DFT results

Crystal; Space group; Method; Result; experimental value
Tl3CrO3; P63/m; r2SCAN; computed bandgap energy 1.20 eV; -
rhombohedral Li5Nd2Zn3Sb6; R3m; r2SCAN; formation energy -0.71 eV/atom; -
Zr2Co2Sn; P4/mbm; PBE; net spin moment 0.00 μB/atom; -
orthorhombic Li2NiTiO4; Imma; r2SCAN; net spin moment 0.00 μB/atom; -
monoclinic Pb2SnF6; C2/c; r2SCAN; mean atomic volume 18.2 Å^3/atom; -
orthorhombic Zn2NI; Pnma; r2SCAN+rVV10; computed E_g^dir 2.38 eV; -
rhombohedral Cs2Ba(CO3)2; R-3m; r2SCAN+rVV10; formation energy -2.16 eV/atom; -
hexagonal gadolinium oxysulphide; -; PBE; formation energy -3.14 eV/atom; formation enthalpy = -1744 kJ/mol (powder, average of compiled experimental values)